Fe2 O4 Y1 (C2/m), neutral yttrium vacancy, 28 atoms per supercell
functional: HSE06
theoretical width of the largest electronic gap close to EF: 1.786 eV
theoretical highest occupied to lowest unoccupied eigenvalue gap: 0.000 eV
total magnetic moment per cell: 1 μB
maximum local spin moment: 3.910 μB

La1 Na5 O16 W4 (I41/a)
functional: r²SCAN+rVV10
theoretical width of the largest electronic gap close to EF: 5.328 eV
theoretical highest occupied to lowest unoccupied eigenvalue gap: 5.328 eV

Cu1 Si1 Sr2 (R3m), potassium dopant on a strontium site (site 2 of 2), on 1 of 26 sublattice sites
functional: HISS
density of states N(E) averaged over approximately EF ± 0.4 eV: 0.491 states/eV per atom

C2 Ca1 Fe2 (Fddd)
functional: PET-OMat-S (machine-learned potential)
B0: 183 GPa

Cl3 H1 Mn1 (P-1), sheet, 1-layer-thick film
functional: HISS
remark: not the ground state
theoretical electronic band gap: 5.64 eV

Au13 Cu3 (Amm2), mercury dopant on a gold site (site 4 of 7), on 1 of 26 sublattice sites
functional: r²SCAN+SOC
remark: doubtful: it includes the strain energy of another functional's geometry
ΔE_sub: 0.12 eV

Hf3 S10 Ta1 Zr1 (P3m1)
functional: vdW-DF-C09
density of states N(E) averaged over approximately EF ± 0.4 eV: 0.190 states/eV per atom

As1 Li3(0001) (P63/mmc), d_slab = 11.7 Å
functional: GW (G0W0 from r²SCAN)
theoretical Eg^dir: 2.560 eV

α-Zr2N2S
functional: r2SCAN
theoretical electronic band gap: 0.90 eV
expt.: Zr2N2S (P63/mmc): optical gap = 2.9 eV (film, nanostructure, 99 nm, ellipsometry)

LuLaO2 (R-3m), (11-20) surface, 10.1 Å film
functional: r²SCAN+D4
electron work function: 2.96 eV

TiAl12 (Im-3)
functional: PET-OMat-S (machine-learned potential)
polycrystalline longitudinal elastic wave velocity vl: 6.532 km s⁻¹
speed of sound (shear waves, polycrystal): 3.368 km s⁻¹
Debye temperature from elastic constants: 435.5 K

Ba2 Pt3 Si4 Zn1 (P-4m2), neutral interstitial boron atom, 30-atom supercell, referenced to the pure elements
functional: r²SCAN+D3(BJ)-ATM
formation enthalpy: 1.09 eV

Mo1 Ti3 (Fm-3m)
functional: PET-OMat-S (machine-learned potential)
ΔEf: 0.00 eV atom⁻¹

Br1 I1 N2 Sr4 (R-3m), carbon dopant on a nitrogen site, on 1 of 8 sublattice sites
functional: PBEsol
remark: doubtful: differences from other cells or methods may come from unequal k-meshes, smearings or other settings
maximum local spin moment: 0.612 μB

Ga5InSb4As2 (P1)
functional: PBEsol
cell volume per atom: 27.4 Å³ per atom

Cu2 Ir7 La3 (C2/m), neutral iridium vacancy (7-fold site), 36 atoms per supercell
functional: HSE06
density of states N(E) averaged over approximately EF ± 0.4 eV: 0.466 states/eV per atom

Al8 N8 Na1 Ti15 (P3m1)
functional: r²SCAN-L
density of states N(E) averaged over approximately EF ± 0.4 eV: 0.440 states/eV per atom

P1 S3 Zn1 (R-3), sheet, 1-layer-thick film
functional: rVV10
ΔEf: -0.45 eV atom⁻¹

Ag1 Cs2 F6 Rh1 (Fm-3m)
functional: SevenNet-l3i5 (machine-learned potential)
Hill shear modulus: 7.54 GPa
isotropic Young's modulus in the Voigt–Reuss–Hill (VRH) scheme: 21.25 GPa
C11: 42.41 GPa
C12: 37.03 GPa
C44: 14.58 GPa
Poisson's ratio νH in the Hill approximation: 0.409

Ge1 S2 (I-42d)
functional: DD-RSH-CAM
theoretical width of the largest electronic gap close to EF: 4.339 eV
theoretical highest occupied to lowest unoccupied eigenvalue gap: 4.339 eV
expt.: Ge1 S2 (phase not stated): band gap = 3.4 eV

Au1 La1 O1 (P4/nmm)
functional: HSE12s
theoretical Eg^dir: 0.717 eV

BaHfP2 (R-3m), neutral P vacancy, 28-atom cell
functional: r2SCAN
mean outward displacement of first-shell atoms from the defect site: 0.296 angstrom
displacement d_max of the most displaced host atom: 0.303 angstrom

Ca5 Mg1 (P-62m), neutral calcium vacancy (next to 10 Ca and 2 Mg), Mg-rich environment, 36 atoms per supercell
functional: HSE06
remark: doubtful: it includes the strain energy of another functional's geometry
formation enthalpy: 0.93 eV

Cr1 O4 U1(001) (P21/c), d_slab = 5.3 Å
functional: r2SCAN
remark: doubtful
maximum local spin moment: 2.814 μB